First-principles data

crystal  symmetry  functional  remark  C33 [GPa]  C44 [GPa]  C66 [GPa]  measured
rock-salt MgS  Fm-3m  rev-vdW-DF2  -  148  55.6  55.6  -
Mn3O4  I41/amd  vdW-DF-cx  -  151  41.1  22.5  -
Ta4AlC3  P63/mmc  rev-vdW-DF2  -  421  144  163  -
fluorite-type PbF2  -  B3LYP  -  106  22.0  22.0  C44 = 20.84 GPa (single crystal, single-crystal elastic measurement)
Fe7C3  Pnma  r2SCANh  perhaps far from converged in the k-mesh  295  82.4  65.1  -
InVO4  Cmcm  revPBE+D3  -  137  43.4  33.8  -
Si2ON2  Cmc21  HSE06+D3  -  331  144  78.5  -
chalcopyrite CuAlS2  -  HSE06+D3  -  124  50.4  50.1  -
pyrochlore Y2Ti2O7  -  HSEsol  -  386  114  114  C44 = 97.2 GPa (at room temperature, by resonant ultrasound spectroscopy, on a single crystal)
GaP  -  HSE06  -  141  72.4  72.4  C44 = 70 GPa
rhombohedral Sb2Te3  R-3m  vdW-DF3-opt2  -  44.3  30.8  28.9  -
KTP-type RbTiO(PO4)  -  B3LYP  -  152  53.8  46.8  -
rhombohedral B4C  R-3m  LDA  -  542  143  195  -
Ni3V2O8  Cmce  B3LYP  -  226  66.0  62.0  -
EuO  Fm-3m  AM05  -  229  58.9  58.9  C44 = 54.2 GPa (78 K)
tistarite (Ti2O3)  -  rev-vdW-DF2  -  315  96.3  87.6  -
infinite-layer LaNiO2  -  BEEF-vdW  -  235  35.2  76.4  -
B1 HfC  -  LDA  -  570  179  179  C44 = 180 GPa (B1 NaCl, 298 K)
CaCu5-type LaNi5  -  r²SCAN  -  280  66.1  50.4  C33 = 230 GPa (hexagonal), C44 = 59.9 GPa (hexagonal)
CoP  Pnma  BLYP  -  253  95.3  82.7  -
IrAs3  Im-3  vdW-DF2  -  193  64.9  64.9  -
rutile NiF2  P42/mnm  r2SCAN+D4  -  226  44.5  106  C33 = 220.8 GPa (300 K, ultrasonic pulse superposition), C44 = 46.5 GPa (300 K, ultrasonic pulse superposition), C66 = 99.4 GPa (300 K, ultrasonic pulse superposition)
tongbaite (Cr3C2)  -  vdW-DF2  -  402  188  193  -
alpha-As2Te3  -  PBEsol  -  51.2  45.8  16.7  -
rock-salt EuTe  Fm-3m  r2SCAN0  -  90.1  17.1  17.1  C44 = 16.3 GPa (77.6 K)
alpha-Sr3(PO4)2  R-3m  LDA  -  236  54.6  51.6  -
beta-Ga2O3  C2/m  PBEsol  -  328  51.4  91.5  -
alpha-Ti3AlC2  -  revPBE  -  286  115  136  -
Ta2AlC MAX phase  -  r2SCAN+D4  -  355  164  113  -
C49 ZrSi2  -  r2SCAN+D4  -  303  113  118  -
CaF2  Fm-3m  RPBE  -  139  22.8  22.8  C44 = 33.9 GPa (293 K), C66 = 33.8 GPa (fluorite, single crystal)
defect stannite HgIn2Te4  -  HSEsol  -  40.4  19.7  27.2  C33 = 44.7 GPa (defect stannite, single crystal, 77 K, ultrasonic), C44 = 21.4 GPa (defect stannite, single crystal, ultrasonic pulse superposition), C66 = 24.1 GPa (defect stannite, single crystal, 77 K or room temperature, ultrasonic pulse superposition)